Crystal; Space group; Theory; Volume [Å³/atom]; observed
Mo4Y2O15; P2_1/c; HSEsol; 15.6; volume = 15.79 Å³/atom (293 K, diffraction)